First-principles data

compound; symmetry; system; functional; remark; result; experimental value
ScIn₅N₆; P3m1; -; r2SCAN; -; "density 6.327 g/cc; mean nearest-neighbour distance 2.145 Å; lattice parameter a 3.546 Å; c-axis lattice parameter 16.95 Å; ⟨dNN⟩ (In site, 4-fold coordination) 2.163 Å"; -
Pd₂Cd₅Ag; Cmmm; -; PET-OMat-S (machine-learned potential); doubtful: it relaxed to a cell whose proportions differ from the given one's by over 8%; min. optical phonon freq. at Γ (imag. as negative) 40.29 1/cm; -
Nb₈Ag; I4/mmm; (001) biaxial strain, ε∥ = +1%, ε⊥ = 0; r2SCAN+SOC; -; electronic DOS in a window of about ±0.2 eV centered on the Fermi energy 0.954 states/eV per atom; -
LaNi₂PO; Cmcm; -; HISS+SOC; -; calculated energy band gap 0.0 eV; -
Sc₂GaAlN₄; P3m1; -; PBEsol; -; K0 164 GPa; -
B8 magnesium telluride; -; -; r2SCAN+D3(BJ)-ATM; -; calculated energy band gap 1.4 eV; MgTe (F-43m): band gap = 3.6 eV
YTiCu; P4/nmm; in the unit cell of YScCu; PBEsol+DMFT; -; calculated energy band gap 0.0 eV; -
Rb₄Au₄Se₂TeS; Imm2; -; LDA; -; formation energy from the elements -0.7 eV atom⁻¹; -
MoHf₂C₃; P3m1; -; HSE06; -; "electronic DOS in a window of about ±0.2 eV centered on the Fermi energy 0.472 states/eV per atom; polycrystalline shear modulus in the Voigt-Reuss-Hill approximation 52.35 GPa; Young's modulus E in the Hill approximation 143.9 GPa; C11 273.9 GPa; C12 154.8 GPa; C13 136.2 GPa"; -
TlBiF₄; R3̄m; -; r2SCAN; -; formation energy from the elements -2.4 eV atom⁻¹; -
Mo4CuPt3; Amm2; -; vdW-DF-cx; -; calculated energy band gap 0.0 eV; -
Mo3Ru; P4/mmm; on the lattice of Ta3Ru; HSE12s+SOC; -; "electronic DOS in a window of about ±0.2 eV centered on the Fermi energy 0.968 states/eV per atom; Fermi-surface average of vF 3.717 10⁵ m/s"; -
Cu2O; Pn-3m; -; LDA; -; min. optical phonon freq. at Γ (imag. as negative) 54.65 1/cm; -
Al₃P₂As; C222; -; LDA; -; hole effective mass (harmonic mean over directions) 0.297 m₀; -
Hf₂N₂S; Immm; -; RS-DDH; -; calculated energy band gap 3.1 eV; -
TiCu3; Pmmn; -0.5% uniaxial strain along [100]; r2SCAN; -; "lattice parameter a 4.249 Å; unit cell dimension b 5.394 Å; c-axis lattice parameter 4.386 Å; density 7.879 g/cc; mean nearest-neighbour distance 2.518 Å; shortest center-to-vertex distance in the Ti coordination polyhedron 2.558 Å"; -